- Ru1 Te1 Zr1 in F-43m: r²SCAN density 8.53 g/cm³, energy above competing phases -53 meV/atom, cohesive energy 5.58 eV/atom
- La2NiO4 in Cmce: GGA-PBE net magnetic moment 0.00 μB per atom
- Cr1 O6 Te1 Yb1 in P-31c: r²SCAN+U formation energy -2.28 eV per atom
- Co5 Si3 Ta4 in Amm2: r²SCAN density 12.09 g/cm³, energy above competing phases 47 meV/atom, cohesive energy 6.28 eV/atom, states at Fermi level 0.66 per eV per atom
- Cu1 K2 Nb1 Se4 in Fddd: r²SCANh formation energy -1.14 eV per atom
- CsFeSeS in C2/m: HSE calculated band gap 2.33 eV
- TiZn in P4/mmm: r²SCAN shear modulus 68 GPa, Young's modulus 171 GPa
- FeOF in Pbca: r²SCAN+U volume 11.4 Å³ per atom
- Ba1 Cl6 Sr2 in P-3m1: r²SCAN electronic permittivity by r2SCAN 2.80
- K2 S2 Zn1 in Ibam: r²SCAN volume 26.2 Å³ per atom
- Ca1 H1 Na1 O4 Si1 in P2<sub>1</sub>: DD-r²SCANH calculated band gap 8.53 eV
- Hg1 Te2 Zn1 in I-42d: a Pourbaix diagram (r²SCAN, with tabulated energies of ions and oxides) largest share of its atoms other than O and H that dissolve or leave as gas at pH 7 from −0.7 to 0.7 V 75 %, volume of the solids with oxygen that it turns into where it is least stable at pH 7 from −0.7 to 0.7 V, over its own 0.0, largest driving force to decompose in water at pH 7 from −0.7 to 0.7 V 0.62 eV per atom